{"compound": "Au2PdInSb", "space_group": "P3m1", "method": "DFT-r2SCAN", "D(E) averaged from about 0.2 eV below to about 0.2 eV above EF [states/eV per atom]": 0.404, "free-carrier plasma energy averaged over all directions [eV]": 5.731, "ħω_p,ab [eV]": 6.184, "intraband plasma energy for polarisation parallel to the c axis [eV]": 4.696, "ρ0λ averaged over transport directions [10⁻¹⁶ Ω m²]": 13.28, "ρ0λ within the basal plane [10⁻¹⁶ Ω m²]": 11.86}
{"compound": "CdCo2O3", "space_group": "P3m1", "method": "WC", "remark": "not the ground state", "D(E) averaged from about 0.2 eV below to about 0.2 eV above EF [states/eV per atom]": 0.976, "degree of spin polarisation around EF [%]": -84.97, "largest local magnetic moment (spin contribution) [μB]": 2.478}
{"compound": "NbRuO4", "space_group": "Cmmm", "method": "revTPSS", "remark": "doubtful: the cells may be in different spin or electronic states, so their differences needn't come from the stated change", "D(E) averaged from about 0.2 eV below to about 0.2 eV above EF [states/eV per atom]": 0.659}
{"compound": "Cu3Au-type NiPt3", "method": "WC", "D(E) averaged from about 0.2 eV below to about 0.2 eV above EF [states/eV per atom]": 1.622, "mean Fermi velocity ⟨vF⟩ [10⁵ m/s]": 3.080, "degree of spin polarisation around EF [%]": -40.24, "largest local magnetic moment (spin contribution) [μB]": 0.657}
{"compound": "AgTeF6", "space_group": "Fm-3m", "system": "(111)-plane biaxial strain: +1.6%", "method": "DFT-PBEsol", "D(E) averaged from about 0.2 eV below to about 0.2 eV above EF [states/eV per atom]": 0.164, "energy relative to the unstrained structure [meV/atom]": 0.731, "average in-plane stress (tensile positive) [GPa]": 0.384}
{"compound": "LuIr", "space_group": "P63/mmc", "system": "under uniaxial strain of +2.4% in the [0001] direction", "method": "AM05", "D(E) averaged from about 0.2 eV below to about 0.2 eV above EF [states/eV per atom]": 0.933, "mean Fermi velocity ⟨vF⟩ [10⁵ m/s]": 3.495, "energy relative to the unstrained structure [meV/atom]": 3.890, "uniaxial stress (tension positive) [GPa]": 2.108}
{"compound": "ordered YFe2Si1.5Ge0.5", "space_group": "Amm2", "system": "under biaxial strain of +2.4% in the (001) plane, other dimensions fixed", "method": "SCAN", "D(E) averaged from about 0.2 eV below to about 0.2 eV above EF [states/eV per atom]": 0.725}
{"compound": "Ti3Se2S4", "space_group": "C2/m", "system": "pressure: 1 GPa", "method": "DFT (LDA)", "D(E) averaged from about 0.2 eV below to about 0.2 eV above EF [states/eV per atom]": 0.254}
{"compound": "CsCl-type VRu", "system": "(110)-plane biaxial strain: +3%", "method": "DFT-r2SCAN", "D(E) averaged from about 0.2 eV below to about 0.2 eV above EF [states/eV per atom]": 1.671, "mean Fermi velocity ⟨vF⟩ [10⁵ m/s]": 2.939, "energy relative to the unstrained structure [meV/atom]": 27.12, "average in-plane stress (tensile positive) [GPa]": 10.07}
{"compound": "LaPt2ZnSi2", "space_group": "P-3m1", "method": "r2SCAN+SOC", "D(E) averaged from about 0.2 eV below to about 0.2 eV above EF [states/eV per atom]": 0.425}
{"compound": "NiAuPb2", "space_group": "P-3m1", "system": "(10-10)-plane biaxial strain: -3.6%", "method": "DFT-r2SCAN", "D(E) averaged from about 0.2 eV below to about 0.2 eV above EF [states/eV per atom]": 0.494, "mean Fermi velocity ⟨vF⟩ [10⁵ m/s]": 7.767, "average in-plane stress (tensile positive) [GPa]": -4.284}
{"compound": "TaNi2Si2", "space_group": "I4/mmm", "method": "LDA (VWN)", "D(E) averaged from about 0.2 eV below to about 0.2 eV above EF [states/eV per atom]": 0.495}
{"compound": "SrMnGe", "space_group": "P4/nmm", "system": "under uniaxial strain of -2% in the [001] direction", "method": "AM05", "D(E) averaged from about 0.2 eV below to about 0.2 eV above EF [states/eV per atom]": 0.658, "degree of spin polarisation around EF [%]": -35.05, "largest local magnetic moment (spin contribution) [μB]": 2.239, "measured": "unstrained SrMnGe (P4/nmm): ordered moment = 3.29 μB (powder, for Mn, neutron diffraction)"}
{"compound": "orthorhombic NiSi", "space_group": "Pnma", "system": "(001)-plane biaxial strain: +1.5%", "method": "DFT-HSE06", "D(E) averaged from about 0.2 eV below to about 0.2 eV above EF [states/eV per atom]": 0.189, "energy relative to the unstrained structure [meV/atom]": 5.559, "average in-plane stress (tensile positive) [GPa]": 4.896}
{"compound": "FeCo3Pd2", "space_group": "P2/m", "system": "constrained to the FeCo3Ni2 lattice", "method": "DFT-PBEsol", "D(E) averaged from about 0.2 eV below to about 0.2 eV above EF [states/eV per atom]": 1.015, "degree of spin polarisation around EF [%]": -46.92, "largest local magnetic moment (spin contribution) [μB]": 2.428}
{"compound": "SrYPt2Zn2", "space_group": "P-3m1", "method": "BEEF-vdW", "remark": "doubtful", "D(E) averaged from about 0.2 eV below to about 0.2 eV above EF [states/eV per atom]": 0.589}